{"formula": "germanium monophosphide", "sg": "I4mm, No. 107", "xc": "r2SCAN+rVV10", "net magnetic moment μ [μB per atom]": 0.00}
{"formula": "A-type Y2O3", "sg": "P-3m1", "xc": "r2SCAN", "mass per unit volume [g cm⁻³]": 5.54, "E_compound − E_competing phases [meV per atom]": 55, "E_coh per atom [eV per atom]": 7.17, "measured": "Y2O3 (Ia-3): density 5.01 g/cm³ (theoretical density); Y2O3 (cubic, Ia-3): cohesive energy 7.27 eV per atom (atomization enthalpy at 298 K, thermochemical cycle)"}
{"formula": "Mg2Si", "sg": "P-62m", "xc": "PBE", "E_f [eV per atom]": -0.10, "measured": "Mg2Si (Fm-3m): formation enthalpy -67 kJ/mol"}
{"formula": "NaRu4P4 (sodium ruthenium phosphide)", "sg": "P4/nmm, No. 129", "xc": "r2SCAN+rVV10", "E_f [eV per atom]": -0.60}
{"formula": "tetragonal BiCoO3", "sg": "P4mm", "xc": "r2SCAN", "mass per unit volume [g cm⁻³]": 8.00, "E_compound − E_competing phases [meV per atom]": 45, "E_coh per atom [eV per atom]": 4.37}
{"formula": "NiFe5O6F2", "sg": "R-3m", "xc": "r2SCAN", "maximum local magnetic moment [Bohr magnetons]": 3.54, "spontaneous magnetization [T]": 0.46, "magnitude of the spin polarization at the Fermi level [%]": 100, "energy advantage of parallel spin alignment over the best alternative arrangement [meV per magnetic atom]": -152}
{"formula": "VOs", "sg": "Pm-3m", "xc": "PBE", "maximum local magnetic moment [Bohr magnetons]": 0.10, "spontaneous magnetization [T]": 0.04, "magnitude of the spin polarization at the Fermi level [%]": 7, "energy advantage of parallel spin alignment over the best alternative arrangement [meV per magnetic atom]": 0.0}
{"formula": "ZnBe3ReN5 (zinc beryllium rhenium nitride)", "sg": "Cc, No. 9", "xc": "r2SCAN+rVV10", "mass per unit volume [g cm⁻³]": 6.14, "E_compound − E_competing phases [meV per atom]": 58, "E_coh per atom [eV per atom]": 5.18}
{"formula": "Nb2WB2", "sg": "P4/mbm", "xc": "r2SCAN", "E_f [eV per atom]": -0.69}
{"formula": "Tl2GeBr6", "sg": "P-3m1, No. 164", "xc": "rev-vdW-DF2", "mass per unit volume [g cm⁻³]": 5.76, "E_compound − E_competing phases [meV per atom]": 57}
{"formula": "Os4Be2Si3 (osmium beryllium silicide)", "sg": "I4/mmm, No. 139", "xc": "r2SCAN", "atomic volume [Å³ per atom]": 11.9}
{"formula": "KFe3O5", "sg": "R32", "xc": "PBE+U", "maximum local magnetic moment [Bohr magnetons]": 3.86, "spontaneous magnetization [T]": 0.00, "energy advantage of parallel spin alignment over the best alternative arrangement [meV per magnetic atom]": -309}